{"compound": "MgTe3Zn2", "space_group": "Cmc21", "method": "r2SCAN+rVV10", "volume [Å³/atom]": 29.8}
{"compound": "CaO7Ti3", "space_group": "Pnma", "method": "DFT-r2SCAN", "volume [Å³/atom]": 13.3}
{"compound": "Nb3NiSi3", "space_group": "C2/m", "method": "DFT-r2SCAN", "volume [Å³/atom]": 14.5}
{"compound": "Au2Na6Zn", "space_group": "R-3m", "method": "DFT-r2SCAN", "volume [Å³/atom]": 24.9}
{"compound": "Cu3FeNa4O8", "space_group": "P2/m", "method": "r2SCANh", "volume [Å³/atom]": 10.8}
{"compound": "Ir2Sm5Tl", "space_group": "I4/mcm", "system": "ISPIN = 1", "method": "DFT-r2SCAN", "volume [Å³/atom]": 27.1}
{"compound": "BiInSr", "space_group": "Pnma", "method": "DFT-r2SCAN", "volume [Å³/atom]": 35.5}
{"compound": "Gd3FeO6", "space_group": "Cmc21", "method": "r2SCAN+U", "volume [Å³/atom]": 13.9}
{"compound": "CdSb4Te7", "space_group": "P-3m1", "method": "HSE06+D3", "volume [Å³/atom]": 29.7}
{"compound": "Ca5Sn2As6", "space_group": "Pbam", "method": "DFT-HSE06", "volume [Å³/atom]": 25.9}
{"compound": "PrPt", "space_group": "Cmcm", "method": "DFT-r2SCAN", "volume [Å³/atom]": 24.6}
{"compound": "Hf5ScSi4", "space_group": "P4/m", "method": "DFT-r2SCAN", "volume [Å³/atom]": 18.1}
{"compound": "As2Se2Te", "space_group": "R-3m", "method": "r2SCAN+rVV10", "volume [Å³/atom]": 24.7}
{"compound": "AsBiCa2O6", "space_group": "Cmc21", "method": "DFT-r2SCAN", "volume [Å³/atom]": 14.7, "experiment": "volume = 14.75 Å³/atom (diffraction)"}
{"compound": "HgNb6Te8", "space_group": "P-3", "method": "r2SCAN+rVV10", "volume [Å³/atom]": 24.4}
{"compound": "Ga3IrTi2", "space_group": "P63/mmc", "method": "DFT-r2SCAN", "volume [Å³/atom]": 15.4}